Simulation summary

tetragonal PbPd2O4 in #88 by r2SCAN meta-GGA => formation energy -0.80 eV/atom
CsCl-type MgPd(111) by r2SCAN meta-GGA => surface energy 1.41 J/m2
orthorhombic BaZnS2 in #62 by r2SCAN meta-GGA => shear modulus 27 GPa, Young's modulus 70 GPa
tetragonal ZrNbCu in #129 by r2SCAN meta-GGA => formation energy -0.07 eV/atom
hexagonal LaAuO2 in #194 by HSE06 hybrid DFT => calculated band gap 3.79 eV
Ruddlesden–Popper Ba3Sn2O7 by r2SCAN (on a learned potential's structures, which DFT didn't relax again where its forces were small, with any size correction from that potential's own relaxations) => migration barrier for O by vacancies in all three directions 2.44 eV
LiDyW2O8 in P2/c by HSE06 hybrid DFT (remark: 4f levels left out) => calculated least direct gap 5.20 eV
monoclinic Zr2Se3S3 in #6 by the study of doping limits (r2SCAN+rVV10, against HSE06's band edges) => n-type doping limit below the conduction-band bottom -0.38 eV, p-type doping limit above the valence-band top -1.05 eV
ZnBe31O32 in Fmm2 by r2SCAN meta-GGA => magnetic moment 0.00 μB/atom
monoclinic Cd31CrO16Te16 in #5 by r2SCAN meta-GGA (remark: the magnetic order is undecided) => largest atomic moment 2.91 μB, magnetisation 0.03 T, size of the spin polarisation at Fermi level 82 %, lead of parallel spins over the best other order -1 meV per magnetic atom
orthorhombic ScGaN2(120) in #33 by r2SCAN meta-GGA => surface energy 1.65 J/m2
triclinic Ga5SnSb3Te in #1 by HSE06 hybrid DFT => calculated least direct gap 0.76 eV, calculated band gap with spin-orbit coupling 0.54 eV
zinc-blende GeSi, start: r²SCAN, carriers: holes by G₀W₀@r2SCAN, with spin-orbit coupling where it matters, averaged at 300 K, over all directions => mean hole mass by G0W0 0.32 mₑ
orthorhombic strontium plumbate (SrPbO3) in #62 by HSE06 hybrid DFT => calculated band gap 2.43 eV [expt.: band gap = 1.76 eV (optical)]
Sn3Ge in P-4m2 by r2SCAN meta-GGA => elongation of the equilibrium shape 1.01, flatness of the equilibrium shape 1, share of the equilibrium shape on its main form of face 24 %, mean surface energy of the equilibrium shape 0.71 J/m², formation energy of a 5 nm particle 0.215 eV per atom, sphericity of the equilibrium shape 0.97
hexagonal Pd2Ge(10-11) by RPA, on RPBE's structures => adsorption energy of CO in the RPA -0.96 eV
CrIn15Sb8P8 in C2 by r2SCAN+rVV10 => formation energy -0.22 eV/atom
cubic In4GeS4 in #205, P dopant on a Ge site by the study of a defect (r2SCAN, against HSE06's band edges) => defect's formation energy in mid-gap, under the growth that favours it -0.15 eV
tetragonal Bi2InO4F in #123 by HSE06 hybrid DFT => calculated least direct gap 2.88 eV
Cu3AlSe4 in I-42m, (114) surface by r2SCAN+rVV10 => surface energy 0.69 J/m2
hexagonal LuWN2 in #194 by r2SCAN meta-GGA => formation energy -0.94 eV/atom
orthorhombic Y2ZnS4 in #62 by HSE06 hybrid DFT => calculated band gap 3.38 eV
trigonal BiCu18Sc17O36 in #164 by r2SCANh => calculated band gap 3.40 eV
OsGe32Si31 in P-43m by r2SCAN meta-GGA => formation energy 0.05 eV/atom
Sr3AgSn12O16 in P1 by r2SCAN meta-GGA => formation energy -1.64 eV/atom
triclinic rubidium pyroselenite (Rb2Se2O5) in #1 by HSE06 hybrid DFT => calculated band gap 4.81 eV
rhombohedral BiSbTe2S in #160 by r2SCAN+rVV10 => density 6.63 g/cm³, energy above competing phases 5 meV/atom, cohesive energy 2.95 eV/atom
monoclinic Cs2TeSe4 in #12 by r2SCAN+rVV10 => shear modulus 10 GPa, Young's modulus 25 GPa
GdNi3 in R-3m by r2SCAN meta-GGA => magnetic moment 1.64 μB/atom [expt.: saturation moment per atom = 1.655 μB (polycrystal, 2 K, SQUID hysteresis loops)]
langasite-type Sr3Fe3TaSi2O14(20-21) by r2SCAN meta-GGA (remark: may be polar) => surface energy 1.15 J/m2
tetragonal SrZnIn3(101) in #107 by RPBE (remark: on the Sr side of (101), N next to Sr, H to In and Sr) => barrier to splitting gaseous NH3 in RPBE 0.71 eV, barrier to splitting adsorbed NH3 in RPBE 1.25 eV, transition-state energy for splitting NH3 in RPBE 0.706 eV, energy of NH3's fragments side by side in RPBE -0.17 eV
cubic Ti3AuN(110) in #221 by DFT (PBEsol) => surface energy 2.58 J/m2